Calculated properties

1. Ta2AsP [Imm2], neutral Ta vacancy (next to 4 As and 2 P), 36-atom cell, from the pure elements: PBEsol defect formation energy 3.73 eV
2. K2TaNbO6 [P4/mmm, No. 123]: HSE06@PBE calculated maximum bandgap in the neighbourhood of the Fermi energy 3.426 eV, calculated energy of the lowest unoccupied state relative to the highest occupied state 3.426 eV [expt.: KTa0.5Nb0.5O3 (alloy): band gap 3.6 eV]
3. YOCl [P4/nmm], (101) surface, 13.2 Å film: LDA IP 6.44 eV
4. LiC [Immm, No. 71], neutral Li-on-C antisite (LiC), 32-atom simulation cell: r2SCAN total spin magnetic moment of the cell 1 μB, highest spin moment of any atom 0.398 μB
5. B20 NiSi [P213]: SevenNet-0 (machine-learned potential) cell volume per atom 11.5 Å³/atom [expt.: NiSi (Pnma): volume 12.15 Å³/atom (diffraction)]
6. LuCoTeSe [P3m1], (11-20) surface, 7.5 Å film: LDA vacuum work function 4.17 eV
7. Si2Se3S [C2, No. 5]: PBE bulk elastic modulus 21 GPa
8. H4MgMnO4, free-standing 2D crystal: LDA+U (remark: not the ground state) highest spin moment of any atom 4.493 μB
9. ZrTaMo(010) surface [Cmmm, No. 65], 20.8-Å-thick slab: PBE electronic DOS in a window of about ±0.2 eV centered on the Fermi energy 1.269 states/eV per atom
10. W2SSe3 [P3m1], Te substituting for S, 1 in 4: HSE06 calculated maximum bandgap in the neighbourhood of the Fermi energy 1.386 eV, calculated energy of the lowest unoccupied state relative to the highest occupied state 1.386 eV
11. TiMoSi2(010) surface [P-6m2, No. 187], 8.8-Å-thick slab: PBE (remark: doubtful: it includes the strain energy of another functional's geometry) surface energy γ 2.00 J m⁻²
12. GaAs, Ge atom occupying a Ga lattice site (GeGa), on 1 of 16 sublattice sites: PBEsol (remark: doubtful) substitution energy 1.31 eV
13. Co(001) surface [Fm-3m, No. 225], 8.8-Å-thick slab: PBEsol mean distance to the closest neighbouring atom 2.415 Å, z_max − z_min of the slab's atomic positions 6.831 Å, minimum interatomic distance 2.406 Å
14. Mo6IrCu [P4/mmm, No. 123], W atom occupying a Mo lattice site (WMo) (next to 4 Ir and 8 Mo), 8.33% W doping: PBE cell parameter a 3.943 Å, unit-cell parameter c 7.808 Å, mean distance between the dopant and its 12 nearest neighbours 2.795 Å, ΔV/V (per-atom volumes) 0.183 %
15. zinc-blende BP [F-43m], (110) surface, 11.3 Å film: PBE mean distance to the closest neighbouring atom 1.939 Å, z_max − z_min of the slab's atomic positions 9.919 Å, minimum interatomic distance 1.896 Å
16. Cd2SeTe [P3m1], (11-20) surface, 6.7 Å film: HSE06@PBE electron affinity (EA) 3.60 eV